Q: What does ωB97M-V//r2SCAN+rVV10 give for the reaction Zr* + 4 F* + 3 C2H6(g) → Zr vacancy + ZrF(C2H5)3(g) + 3 HF(g) at a top Zr atom (originally bonded to 6 F) on β-ZrF4(100) surface (A = 1.54 nm² per surface cell) (remark: r2SCAN+rVV10 missed its lab check on which materials etch)?
A: The overall reaction energy per atom removed is 11.01 eV.

Q: What does r2SCAN + Boltzmann transport with a constant mean free path give for Li (Im-3m) (r2SCAN structure) (remark: this method missed its lab check)?
A: The apparent carrier density from the size of the mean Hall coefficient at 295 K is 4.76 ×10²² cm⁻³ and the Hall mobility at 295 K per nm of mean free path is 1.36 cm²/(V s).

Task: estimate the r2SCAN with a full core hole result for the O atom (of those within 4 Å) whose 1s level changes most at an O vacancy (charge +2) in a-InGaZnO (In:Ga:Zn = 2:1:2) (remark: such values missed their lab check; a learned potential made the glass; some sites include a lasting rearrangement of the glass).
Answer: centroid of the O K-edge absorption (over 528 to 548 eV, with 1 eV broadening, calibrated to ZnO's measured peak, highest of 16 sites) 538.78 eV, scatter (1σ) of the centroid of the O K-edge absorption (over 16 sites) 0.22 eV, shift of the onset of the O K-edge absorption (relative to the same atom without the defect, mean over 16 sites) -0.26 eV, shift of the onset of the O K-edge absorption (relative to the same atom without the defect, lowest of 16 sites) -1.22 eV, shift of the onset of the O K-edge absorption (relative to the same atom without the defect, highest of 16 sites) 0.18 eV and scatter (1σ) of the shift of the onset of the O K-edge absorption (over 16 sites) 0.41 eV

Task: estimate the rev-vdW-DF2 result for the elementary step *MoO2Cl2 + *Si(CH3)3 → *MoO2Cl + *SiCl(CH3)3 on the Mo(110) surface (remark: this method missed its lab check).
Answer: activation barrier from the separately adsorbed reactants 2.30 eV

Q: What does ωB97M-V/SMD//B3LYP-D4 with no outer waters give for aqueous-phase [Cu(C2H3N)(H2O)3]+ (distorted tetrahedral, singlet, ligand bound by 1 N; ligand, in any protonation state: acetonitrile)?
A: The HOMO energy is -8.992 eV, the LUMO energy (may be a diffuse state) is 0.503 eV, the continuum solvation energy is -232.9 kJ/mol and the dipole moment (about the center of mass) is 2.52 D.

Q: What does r2SCAN give for NiSi (Pmmn) (axes a < b < c)?
A: The lattice constant a is 2.952 Å, the lattice constant b is 3.283 Å and the lattice constant c is 4.669 Å.
When it is measured, a = 3.027 Å (powder XRD, on the paper's own axes).

Q: What does RPBE ΔSCF on r2SCAN+rVV10 geometries give for an O atom (bonded to Mo, and to Si and Ti of the surface) of intact adsorbed MoO2Cl2 on clean C54-TiSi2(001) (areal coverage of 0.64 per square nanometer) (remark: its lab check passed, but had no case like this; the thin slab distorts; the surface is metastable, as it has a lower form; partly dissociated, with a bond stretched by over 18%; at best metastable, as a reacted form is lower)?
A: The core-level O 1s binding energy (from the Fermi level, calibrated to one measured line) is 530.03 eV.

Task: estimate the HSE06 result for a N_O center in ordered Hf0.5Zr0.5O2 (Pc) (polar orthorhombic phase, Hf and Zr in alternate (001) planes, charge 0, spin 1/2, on the O site with 2 Hf and 1 Zr at a mean 2.11 Å, about C1 symmetry, nucleus: O with 2 Hf at 2.04 to 2.16 Å and 1 Zr at 2.15 Å, 2.67 Å from the atom with the most spin) (remark: this charge is never the stable one).
Answer: net p spin on the atom (in its PAW sphere) 0.037 electrons

Q: What does r2SCAN with a full core hole give for an O atom (neighbours Zn at 1.95 Å (which has 4 O), Zn at 1.97 Å (4 O), In at 2.14 Å (6 O), In at 2.28 Å (6 O)) in am-InGaZnO4 (defect-free, melt-quenched sample 2, broadened by 1 eV, energy scale aligned to the experimental peak of ZnO) (remark: not checked against measurements; a learned potential made the glass)?
A: The peak cross-section of the O K-edge absorption (1st of 2 peaks) is 0.75 Mb and the peak cross-section of the O K-edge absorption (2nd of 2 peaks) is 1.12 Mb.

Q: What does HSE06 + Boltzmann transport with a constant mean free path give for YPd2O4 (I41/a) (r2SCAN structure) (remark: not checked against measurements)?
A: The transverse orbital magnetoresistance Δρ/ρ (averaged over three axes, with field times mean free path at 100 T nm) is 0.65 %, the transverse orbital magnetoresistance Δρ/ρ (averaged over three axes, with field times mean free path at 1000 T nm) is 20 %, the longitudinal orbital magnetoresistance Δρ/ρ (averaged over three axes, with field times mean free path at 100 T nm) is 0.94 % and the longitudinal orbital magnetoresistance Δρ/ρ (averaged over three axes, with field times mean free path at 1000 T nm) is 21 %.

Task: estimate the HSE06 result for interstitial H in amorphous In-Ga-Zn-O with an In:Ga:Zn atomic ratio of 2:2:1 (mean over 3 sites with 2 Ga around the hydroxyl's O) (remark: a learned potential made the glass; not checked against measurements).
Answer: lowest single-hop barrier (charge +1, the proton moves to another O) 0.70 eV

Q: What does r2SCAN give for an O atom (bonded to 3 In at 2.09 to 2.15 Å) (the higher in coupling of 2 such) in a-InGaZnO (In:Ga:Zn = 4:2:3) (defect-free, melt-quenched sample 3) (remark: such values missed their lab check; a learned potential made the glass)?
A: The quadrupole coupling C_Q of ¹⁷O is 5.49 MHz and the field-gradient asymmetry η is 0.23.

Task: estimate the RPBE on r2SCAN+rVV10 geometries result for a wurtzite GaN(0001) thin film sandwiched between CoAl(110) electrodes under short-circuit conditions (8-cation-plane slab, CoAl in the CsCl structure epitaxially strained to the slab, atomically abrupt contacts, no domain walls) (remark: the same calculation in r2SCAN+rVV10 missed its lab check; sensitive to spin; includes any change in the interface's bonding).
Answer: change in the electron barrier on polarization switching (pointing away from the electrode minus toward it) -0.78 eV

Task: estimate the HSE06 + Boltzmann transport with a constant relaxation time result for Ta2N (P-3m1) (r2SCAN structure) (remark: the same calculation in r2SCAN missed its lab check on Hall coefficients for a constant mean free path).
Answer: ordinary weak-field Hall coefficient at 295 K (negative if electron-like) (field along a) -1.23 ×10⁻¹⁰ m³/C, ordinary weak-field Hall coefficient at 295 K (negative if electron-like) (field along c) -1.36 ×10⁻¹⁰ m³/C and ordinary weak-field Hall coefficient at 295 K (negative if electron-like) (averaged over directions) -1.27 ×10⁻¹⁰ m³/C

Q: What does PBE0-D3(BJ)//ωB97X-D3(BJ) give for the product complex of the gas-phase ligand exchange Ru(C2H5)Cp(CO)2 + AlCl3 → RuCpCl(CO)2 + Al(C2H5)Cl2 (singlet) (remark: not checked against measurements)?
A: The enthalpy at 298 K relative to the separated reactants is -71.3 kJ/mol.

Q: What does r2SCAN+rVV10 give for the reaction OH* + MeSO3H → O3SMe* + H2O (surface group's replacement) on hydroxyl-terminated hexagonal La2O3(0001) with a surface OH density of 10.0 nm⁻² (lateral cell area of 1.20 nm²) (remark: not checked against measurements; the product isn't quite the equation's)?
A: The reaction energy (from the separated reactants to the separated products) is -1.67 eV, the reaction energy (from the separated reactants to the adsorbed products, before desorption) is -1.89 eV and the desorption energy of the gaseous product is 0.22 eV.

Q: What does r2SCAN-D4//ωB97X-D3(BJ) give for the EI fragmentation MnBr(CO)2 + e⁻ → [CO]⁺ + MnBr(CO) + 2e⁻ (gas phase) (remark: not checked against measurements)?
A: The thermochemical threshold energy at 0 K is 14.71 eV.

Task: estimate the PBE0-D3(BJ)//ωB97X-D3(BJ) result for the gas-phase dissociation TeHBr → TeBr + H (remark: not checked against measurements).
Answer: bond dissociation energy at 0 K 2.47 eV

Q: What does PBEsol on r2SCAN geometries give for an extra K atom in amorphous SiO2 with one OH group to six Si (charge +1, Fermi level at mid-gap, mean over cells' lowest sites) (remark: not checked against measurements; the glass is a bond-switching model)?
A: The solution energy (against bulk K) is -2.50 eV and the solution energy (against a free K atom) is -3.43 eV.

Q: What does ωB97M-V/SMD//B3LYP-D4 give for the aqueous cleavage of the Si-O bond of Si(OSiH3)(OH)F-OSiH3 (a cluster model of SiO2) by acid hydrolysis with H3O⁺ (3 further explicit waters, etchant at 1 mol/L, associative path) (remark: this method missed its lab check; probably too high, as the hydronium must stay beside the bond)?
A: The Gibbs energy barrier at 25 °C (largest rise from the reactants or any minimum reached first) is 83.0 kJ/mol, the log10 of the Eyring rate per bond in s⁻¹ (25 °C, 1 mol/L of etchant) is -1.8 and the log10 of the second-order Eyring rate constant per bond in L mol⁻¹ s⁻¹ (25 °C, dilute limit) is -1.8.

Q: What does RPBE//rev-vdW-DF2 give for the reaction Al(CH3)Cl* → AlCl* + CH3* on Ru(0001) (remark: no saddle was found on the path)?
A: The energy of the proposed path's top above the adsorbed reactant is 0.27 eV.

Task: estimate the r2SCAN ΔSCF on r2SCAN+rVV10 geometries result for an O atom (bonded to H and P; donating an H bond to O; O-P 1.55 Å) of intact adsorbed BuPO3H2 on hydroxylated monoclinic HfO2(-111), with 2.3 terminal OH and 2.3 bridging OH per nm² (coverage 0.76 per nm²) (remark: not checked against measurements; at best metastable, as a reacted form is lower).
Answer: core-level O 1s binding-energy shift (relative to O bonded to H and P in gaseous BuPO3H2) -2.09 eV, initial-state part of the O 1s shift (relative to O bonded to H and P in gaseous BuPO3H2) -0.58 eV and final-state (screening) part of the O 1s shift (relative to O bonded to H and P in gaseous BuPO3H2) -1.51 eV

Q: What does PBEsol + Boltzmann transport with a constant mean free path give for BaMg4Si3 (P4/mmm) (r2SCAN structure) (remark: the same calculation in r2SCAN missed its lab check)?
A: The ordinary weak-field Hall coefficient at 295 K (negative if electron-like) (field along a) is 36.2 ×10⁻¹⁰ m³/C, the ordinary weak-field Hall coefficient at 295 K (negative if electron-like) (field along c) is 6.33 ×10⁻¹⁰ m³/C and the ordinary weak-field Hall coefficient at 295 K (negative if electron-like) (averaged over directions) is 26.2 ×10⁻¹⁰ m³/C.

Task: estimate the ωB97M-V/SMD//B3LYP-D4 result for rupture of the Ga–As bond of Ga(OH)2(H2O)-AsH2 (a molecular model of GaAs) on attack by acetic acid in water (3 additional explicit waters, etchant concentration 1 mol/L, via initial coordination of the entering group to the metal) (remark: this method missed its lab check; includes the metal's uptake of water; the metal may hold too few waters).
Answer: electronic energy of the reactant complex relative to the separated reactants -70.4 kJ/mol, electronic energy of the first transition state relative to the separated reactants (3 H transfers) 27.6 kJ/mol, electronic energy of the first intermediate relative to the separated reactants (with the bond whole and no new group other than water on the metal) -31.4 kJ/mol, electronic energy of the second transition state relative to the separated reactants (Ga-O forms and H transfer) -15.0 kJ/mol, electronic energy of the second intermediate relative to the separated reactants (with the bond whole and a new group other than water on the metal) -51.8 kJ/mol and electronic energy of the third transition state relative to the separated reactants (Ga-As breaks) -52.7 kJ/mol

Task: estimate the rev-vdW-DF2//r2SCAN+rVV10 result for O/Cu(100) with 3.9 O atoms nm⁻² adsorbed on the originally clean surface (A = 1.01 nm² per surface cell) (remark: r2SCAN+rVV10 missed its lab check on level shifts).
Answer: work function 5.25 eV and change in work function from the unmodified surface 0.49 eV

Task: estimate the r2SCAN+rVV10 result for one HF molecule in amorphous Si4O5N2 (at one cell's lowest site, centred 2.69 Å from the nearest atom of the undisturbed glass, closest contact H to N 1.73 Å, at rest) (remark: a learned potential made the glass; for the intact gas, which may also react with the glass).
Answer: Bader charge of the molecule -0.06 e, bond length in the molecule 0.963 Å, largest displacement of an atom of the glass 0.05 Å and strain energy of the glass 0.06 eV

Q: What does HSE06 on r2SCAN geometries give for the antiphase domain boundary on (110) in InSb (F-43m) (after in-plane rigid-body translation from the ideal structure, repeat period 30 Å) (remark: not checked against measurements; the cell has little or no gap)?
A: The calculated band gap narrowing is 0.234 eV, the valence band edge relative to the perfect crystal's is 0.226 eV, the conduction band edge relative to the perfect crystal's is -0.008 eV and the calculated band gap without the fault is 0.250 eV.

Task: estimate the LDA + Landauer transport result for the Mo(110)/MoO2/Mo(110) heterostructure with bcc Mo and a melt-and-quench MoO2 layer of about 14 Å (energetically most favorable of 3 small supercell samples, bottom-to-top layer order, in-plane alignment with close-packed rows parallel) (remark: the same calculation in r2SCAN missed its lab check on sharp joins of pure metals; a learned potential made the glass; its magnetic state is unsure).
Answer: specific resistance of one spin channel alone (spin up) 33.3 fΩ m² and specific resistance of one spin channel alone (spin down) 19.0 fΩ m²

Task: estimate the r2SCAN+rVV10//rev-vdW-DF2 result for NO(a) → N(a) + O(a) on the (111) face of iridium precovered with oxygen at 9.7 atoms/nm² (lateral cell area: 1.03 nm²) (remark: not checked against measurements; the layer rearranges into a higher form than its reference, and a lower one may exist; the search may have missed a lower arrangement of the layer).
Answer: reaction energy (each species adsorbed separately) 0.70 eV

Q: What does transition-state theory on r2SCAN+rVV10 give for (cyclopentadienyl)tris(dimethylamido)zirconium adsorbed on amorphous SiO2 surface with an OH density of 4.1 nm⁻² (at a gas pressure of 10 Pa, in a 1.45 nm² simulation cell) (remark: not checked against measurements; one patch of a glass that a learned potential made; the slab has a lower form)?
A: The log10 of the equilibrium fractional coverage by the intact molecule, ignoring reactions (250 °C) is -4.8.

Q: What does LDA give for wz-GaN:Zn,Si with 16.7% Zn and 16.7% Si as percentages of all cation sites (0 GPa, Ga32Zn8Si8N48 quasirandom supercell, single configuration) (remark: not checked against measurements)?
A: The static permittivity perpendicular to c (at fixed strain) is 10.15 and the static permittivity along c (at fixed strain) is 11.10.

Task: estimate the r2SCAN molecular dynamics result for the nitrogen recoil atom in Si3N4 (182-atom β-Si3N4 cell at 0 K, struck atom outside the threefold axes with 3 bonds to Si, momentum tilted approx. 3° from [11-20] and 60° from the direction of a bonded neighbour, N atom at forward distance 2.5 Å and lateral offset 1.4 Å) (remark: not checked against measurements; from the kinematics of one head-on collision with a free atom).
Answer: minimum Xe ion energy to give the threshold recoil (for any lasting damage) 68.0 eV and minimum electron energy to give the threshold recoil (for any lasting damage) 134 keV